{"compound": "FeGeRuTi", "space_group": "F-43m", "method": "HSE06 hybrid DFT", "formation energy per atom [eV per atom]": -0.52}
{"compound": "Cu3VS4", "space_group": "P-43m", "method": "HSE06 hybrid DFT", "remark": "doubtful", "calculated energy gap [eV]": 0.54, "experiment": "band gap = 1.55 eV (powder, optical spectroscopy)"}
{"compound": "IrRhScSi2", "space_group": "I-4m2", "method": "HSE06 hybrid DFT", "calculated energy gap [eV]": 0.00}
{"compound": "sphalerite-type cadmium(II) selenide", "system": "(110) plane strained biaxially by -1.2%", "method": "PBEsol+D3(BJ)", "atomic volume [Å3/atom]": 26.9, "experiment": "unstrained CdSe (P63mc): volume = 28.05 Å³/atom (diffraction)"}
{"compound": "IrPt", "space_group": "R-3m", "method": "MACE-MPA-0 (machine-learned potential)", "formation energy per atom [eV per atom]": 0.08}
{"compound": "Cd5HgTe6", "space_group": "P31m", "method": "HSE06 hybrid DFT", "calculated energy gap [eV]": 1.26}
{"compound": "CaF2", "space_group": "P42/mnm", "method": "PET-MAD-S 1.6 (machine-learned potential)", "atomic volume [Å3/atom]": 15.9, "experiment": "CaF2 (Fm-3m): volume = 13.50 Å³/atom (100 K, diffraction)"}
{"compound": "BeCd2ZnS4", "space_group": "R3m", "system": "+1.2% uniaxial strain along [11-20]", "method": "PET-OMAD-S+D3(BJ) (machine-learned potential)", "atomic volume [Å3/atom]": 20.0}
{"compound": "MoNb3W2", "space_group": "P2/m", "method": "r2SCAN meta-GGA", "remark": "without LO-TO splitting", "highest-frequency Γ mode without LO–TO splitting [cm⁻¹]": 244}
{"compound": "CaSnZn", "space_group": "P4/nmm", "method": "DFT (PBEsol)", "remark": "without LO-TO splitting", "highest-frequency Γ mode without LO–TO splitting [cm⁻¹]": 192}
{"compound": "MgCdSSe", "space_group": "P3m1", "system": "+3% biaxial strain in the (0001) plane", "method": "r2SCAN meta-GGA", "strain energy per atom [meV atom⁻¹]": 12.26, "average in-plane stress (tensile positive) [GPa]": 2.460}
{"compound": "BCu2LaZn2", "space_group": "P4/mmm", "method": "r2SCAN meta-GGA", "atomic volume [Å3/atom]": 15.8}
{"compound": "Br4LiNa3", "space_group": "Pm-3m", "method": "r2SCAN meta-GGA", "bulk elastic modulus [GPa]": 24}
{"compound": "As2SeTe2", "space_group": "P2_1/m", "method": "r2SCAN+D3(BJ)", "remark": "doubtful: it includes the strain energy of another functional's geometry", "formation energy per atom [eV per atom]": 0.04}
{"compound": "LaScNi2Sn2", "space_group": "P-3m1", "system": "+2.25% shear strain between [11-20] and [0001]", "method": "r2SCAN meta-GGA", "lowest zone-center optical phonon frequency (negative if imaginary) [cm⁻¹]": 88.47}
{"compound": "S4Se2Sn3", "space_group": "P3m1", "method": "rVV10", "bulk elastic modulus [GPa]": 36}
{"compound": "Al2As2Ba", "space_group": "R-3m", "method": "MACE-MPA-0 (machine-learned potential)", "atomic volume [Å3/atom]": 26.7}
{"compound": "P-AlCTi3", "method": "DFT (PBEsol)", "remark": "without LO-TO splitting", "highest-frequency Γ mode without LO–TO splitting [cm⁻¹]": 709}
{"compound": "Al3GaN2P2", "space_group": "P3m1", "method": "DFT (PBEsol)", "elastic stiffness coefficient c44 [GPa]": 42.65, "Voigt-Reuss-Hill Poisson ratio ν_VRH": 0.304, "estimated Vickers hardness (empirical correlation) [GPa]": 7.764, "polycrystalline longitudinal sound velocity [km/s]": 7.475, "transverse sound velocity vt of the polycrystalline aggregate [km/s]": 3.965, "Debye characteristic temperature from elastic data [K]": 531.7}
{"compound": "Fe4Si3Ti", "space_group": "P4/mmm", "method": "r2SCAN meta-GGA", "atomic volume [Å3/atom]": 10.7}
{"compound": "LaPdSi", "space_group": "P-6m2", "system": "under uniaxial strain of -1.2% in the [1-100] direction", "method": "HISS+SOC", "calculated energy gap [eV]": 0.00}
{"compound": "NV3", "space_group": "P6_322", "method": "PBEsol+DMFT", "largest long-lived d-shell local moment in the paramagnetic state [μ_B]": 0.249, "largest instantaneous d-shell magnetic moment [μ_B]": 1.856, "quasiparticle mass renormalisation": 1.336}
{"compound": "AgGaY", "space_group": "P-6m2", "method": "r2SCAN meta-GGA", "atomic volume [Å3/atom]": 21.0}
{"compound": "chalcopyrite cadmium germanium diarsenide", "space_group": "I-42d", "method": "HISS", "calculated energy gap [eV]": 0.78, "experiment": "band gap = 0.53 eV"}
{"compound": "Mg2PbGeAs4", "space_group": "I-4", "method": "HSE06 hybrid DFT", "calculated minimum direct band gap [eV]": 0.934}
{"compound": "Al3BN3Sb", "space_group": "P3m1", "method": "HSE06 hybrid DFT", "remark": "without LO-TO splitting", "highest-frequency Γ mode without LO–TO splitting [cm⁻¹]": 899}
{"compound": "Mg4S2SeTe", "space_group": "Cm", "method": "r2SCAN meta-GGA", "bulk elastic modulus [GPa]": 50}
{"compound": "Al2As3In2P", "space_group": "Cm", "method": "mTASK", "calculated energy gap [eV]": 1.96}
{"compound": "Ga2In2SSe3", "space_group": "Pm", "system": "(001) plane strained biaxially by -1%", "method": "r2SCAN+D3(BJ)", "remark": "without LO-TO splitting", "highest-frequency Γ mode without LO–TO splitting [cm⁻¹]": 309}
{"compound": "lanthanum fluoroselenide (LaSeF)", "space_group": "P6_3mc", "method": "r2SCAN meta-GGA", "ε(0)": 12.8}
{"compound": "NiSc3", "space_group": "Immm", "method": "optB88-vdW", "atomic volume [Å3/atom]": 19.3}
{"compound": "Cs3Pd2RbSe2Te2", "space_group": "P1", "method": "r2SCAN meta-GGA", "mean bond length at the Se site for 2-fold coordination [angstrom]": 2.535}